Computed values

rVV10 gives C20H12Cl2N4O4 (space group Cc) a crystal density of 1.666 g/cm3, an average nearest-neighbour interatomic distance of 1.202 angstrom, a unit-cell parameter a of 10.62 angstrom, a lattice parameter b of 9.313 angstrom, a cell parameter along the c axis of 18.07 angstrom and an angle between the a and c axes of the conventional cell of 98.60 degrees. Experiment gives it a = 11.26, b = 9.261, c = 18.389 Å (single crystal, 293 K, single-crystal diffraction, on the paper's own axes).
r2SCANh predicts that SnBa6O8 (space group Fm-3m) has a theoretical smallest direct gap of 2.612 eV.
rigid-ion Morse (force field) predicts that Mg2GeO4 (magnesium orthogermanate) (space group Imma) has a G_VRH of 79.15 GPa, a VRH Young's modulus of 202.2 GPa, a ν_VRH of 0.277, an isotropic aggregate V_P of 7.854 km/s, a transverse elastic wave velocity in the polycrystal of 4.359 km/s and an elastic-constant Debye temperature T_D of 659.1 K. As measured, Mg2GeO4 (Pnma) has a longitudinal speed of sound of 7.4 km/s (polycrystal, 98.3% dense, 293 K, ultrasonic) and a transverse speed of sound of 4.22 km/s (polycrystal, 98.3% dense, 293 K, ultrasonic). As measured, Mg2GeO4 (spinel, Fd-3m) has a shear modulus of 110 GPa (single crystal, 298 K).
DFT (PBEsol) predicts that SbGaCl6 (space group R-3) has a bulk modulus of 28 GPa.
r2SCAN meta-GGA predicts that InRuO4 (space group P21/c) (+1.5% biaxial strain in the (001) plane) has a maximum first-shell O–neighbour separation r_max of 2.139 angstrom and an ε_⊥ (normal to the (001) plane) of -1.316 %.
SevenNet-l3i5 (machine-learned potential) predicts that Sc4C3 (space group I-43d) (-2.4% biaxial strain in the (110) plane) has a ΔE vs. the undeformed cell of 12.62 meV atom⁻¹ and a mean in-plane stress σ_∥ (positive = tensile) of -6.256 GPa.
PET-OMAD-S+D3(BJ) (machine-learned potential) predicts that C8H6N2O2Se4 (space group P-1) has a volume per atom of 11.8 Å³/atom.
PET-OMat-S (machine-learned potential) predicts that AlTa2HfC3 (space group R3m) has a lowest zone-center optical phonon frequency (negative if imaginary) of 79.17 cm-1.
r2SCAN meta-GGA predicts that Y3In3ZrTe8 (space group R-3m) has a stiffness matrix element C44 of 22.99 GPa, a ν_VRH of 0.199, an isotropic aggregate V_P of 3.143 km/s, a transverse elastic wave velocity in the polycrystal of 1.926 km/s and an elastic-constant Debye temperature T_D of 193.6 K.
MACE-MPA-0 (machine-learned potential) gives Ir2Ti3Ta3 (space group R32) a volume per atom of 16.3 Å³/atom.
HSE06 hybrid DFT predicts that Ni2Se (space group Cmcm) (-1% uniaxial strain along [001]) has a theoretical bandgap of 0.00 eV.
TASK predicts that PbLa2CaO6 (space group R-3) has an optical transition energy (median) of 9.503 eV.
PET-OMat-S (machine-learned potential) predicts that YNiAl4Si2 (space group R-3m) has a bulk modulus of 82 GPa.
rev-vdW-DF2 predicts that Sn2CdS3 (space group I4/mmm) (I4/mmm order) has a volume per atom of 23.4 Å³/atom.
AM05 gives HfSiO4 (hafnium silicate) (space group Cmmm) (on the lattice of TiSiO4) a theoretical smallest direct gap of 1.555 eV.
DFT (PBEsol) gives Ca3Cu2O5 (space group Immm) (+1% biaxial strain in the (010) plane) a volume per atom of 12.1 Å³/atom.